DFT results

## LiLa2CuO2S2 [P-4m2], biaxially strained by +1.6% in the (100) plane
AM05 results
mean electronic dielectric constant ε_∞: 6.403
isotropically averaged refractive index n(λ → ∞): 2.530

## Fr4AgAu3S4 [C2/m]
r2SCAN results
mean electronic dielectric constant ε_∞: 4.098
isotropically averaged refractive index n(λ → ∞): 2.025

## AuNO3 [R-3c]
PBEsol results
remark: doubtful
mean electronic dielectric constant ε_∞: 7.382
isotropically averaged refractive index n(λ → ∞): 2.717

## CuAl3P2Se2 [P-4m2], biaxially strained by +1% in the (001) plane
r2SCAN results
remark: doubtful
mean electronic dielectric constant ε_∞: 7.173
isotropically averaged refractive index n(λ → ∞): 2.678

## InAl2P2Sb [I-4m2]
PBEsol results
remark: doubtful
mean electronic dielectric constant ε_∞: 10.69
direction-averaged lattice contribution to the thermal conductivity at 300 K: 24.73 W/m·K
lattice thermal conductivity perpendicular to the c axis at 300 K: 28.10 W/m·K
lattice thermal conductivity (κ_xx + κ_yy + κ_zz)/3 at 300 K with one isotope per element: 24.99 W/m·K
isotropically averaged refractive index n(λ → ∞): 3.269

## GaPOS3 [P1]
PBEsol results
mean electronic dielectric constant ε_∞: 4.995
isotropically averaged refractive index n(λ → ∞): 2.235

## InAlP2 [I-42d]
PBEsol results
mean electronic dielectric constant ε_∞: 9.515
isotropically averaged refractive index n(λ → ∞): 3.085
experiment: InAlP2 (alloy, F-43m): refractive index = 2.9251 (film, at 1735.21 nm, spectroscopic ellipsometry at 1.735 µm)

## SiGe [P21]
AM05 results
remark: doubtful
mean electronic dielectric constant ε_∞: 27.19
isotropically averaged refractive index n(λ → ∞): 5.215

## LiScAlBiO6 [R3]
LDA results
mean electronic dielectric constant ε_∞: 5.196
isotropically averaged refractive index n(λ → ∞): 2.279

## γ-Sr2GeSe4
GAM results
mean electronic dielectric constant ε_∞: 5.744
isotropically averaged refractive index n(λ → ∞): 2.397

## Al5P2As3 [C2]
PBEsol results
mean electronic dielectric constant ε_∞: 9.028
isotropically averaged refractive index n(λ → ∞): 3.005

## MgGaAlSeS2Te [P1], biaxially strained by -1.6% in the (001) plane
SOGGA results
mean electronic dielectric constant ε_∞: 6.122
isotropically averaged refractive index n(λ → ∞): 2.474

## InGaAlP2As [Cm]
r²SCAN+D4 results
mean electronic dielectric constant ε_∞: 9.325
isotropically averaged refractive index n(λ → ∞): 3.054

## ZnSnF6 [R-3], biaxially strained by -3% in the (0001) plane
r²SCAN+D3(BJ) results
mean electronic dielectric constant ε_∞: 2.301
isotropically averaged refractive index n(λ → ∞): 1.517
n_e − n_o: 0.020

## SrGaAlTe2S2 [Pnc2]
r²SCAN+D3(BJ)-ATM results
mean electronic dielectric constant ε_∞: 5.669
isotropically averaged refractive index n(λ → ∞): 2.381

## KTe [Pbam]
r2SCAN results
remark: doubtful
mean electronic dielectric constant ε_∞: 6.147
isotropically averaged refractive index n(λ → ∞): 2.479

## Al2SiO5 [Cmcm]
r2SCAN results
mean electronic dielectric constant ε_∞: 2.947
isotropically averaged refractive index n(λ → ∞): 1.717
experiment: Al2SiO5 (sillimanite, Pnma): refractive index = 1.66 (at 589 nm, single average value)

## Cu2GaBTe4 [I-4]
r2SCAN results
remark: doubtful
mean electronic dielectric constant ε_∞: 11.33
isotropically averaged refractive index n(λ → ∞): 3.366

## H4PbNCl3 [R3], P = 12 GPa
LDA results
mean electronic dielectric constant ε_∞: 4.456
isotropically averaged refractive index n(λ → ∞): 2.111
n_e − n_o: -0.092

## YCd2PO6 [R-3]
GAM results
mean electronic dielectric constant ε_∞: 4.452
isotropically averaged refractive index n(λ → ∞): 2.110
n_e − n_o: -0.062

## LaTiTaO6 [P-31c]
PBEsol results
mean electronic dielectric constant ε_∞: 4.989
isotropically averaged refractive index n(λ → ∞): 2.234
n_e − n_o: -0.230

## CdAsO2Cl [P21/m]
r2SCAN results
mean electronic dielectric constant ε_∞: 4.079
isotropically averaged refractive index n(λ → ∞): 2.020

## NaLiCa2AsP [Pmm2], superlattice, 1/1 stacking
LDA results
mean electronic dielectric constant ε_∞: 6.423
isotropically averaged refractive index n(λ → ∞): 2.534

## alpha-Ga4GeO8 [C2/m]
r²SCAN+D3(BJ)-ATM results
mean electronic dielectric constant ε_∞: 3.620
isotropically averaged refractive index n(λ → ∞): 1.903

## In2S2Se [I41md]
r²SCAN+D3(BJ) results
mean electronic dielectric constant ε_∞: 4.774
isotropically averaged refractive index n(λ → ∞): 2.185
n_e − n_o: -0.056

## Cs2ThCl4IBr [Cm]
r2SCAN results
mean electronic dielectric constant ε_∞: 2.869
isotropically averaged refractive index n(λ → ∞): 1.694

## SrHfO3 [C2/m]
r2SCAN results
mean electronic dielectric constant ε_∞: 3.643
isotropically averaged refractive index n(λ → ∞): 1.909

## wurtzite-derived Mg2SbN3
r2SCAN results
mean electronic dielectric constant ε_∞: 4.985
isotropically averaged refractive index n(λ → ∞): 2.233

## LiNb3O8 [C2/c]
PBEsol results
mean electronic dielectric constant ε_∞: 5.724
isotropically averaged refractive index n(λ → ∞): 2.393

## LiYC [F-43m]
PBEsol results
remark: doubtful
mean electronic dielectric constant ε_∞: 12.09
isotropically averaged refractive index n(λ → ∞): 3.477

## KNaZrCl6 [I-4]
PBEsol results
mean electronic dielectric constant ε_∞: 3.076
isotropically averaged refractive index n(λ → ∞): 1.754
n_e − n_o: -0.003

## BaSr4N2O2 [C2/m]
r2SCAN results
remark: doubtful
mean electronic dielectric constant ε_∞: 5.439
isotropically averaged refractive index n(λ → ∞): 2.332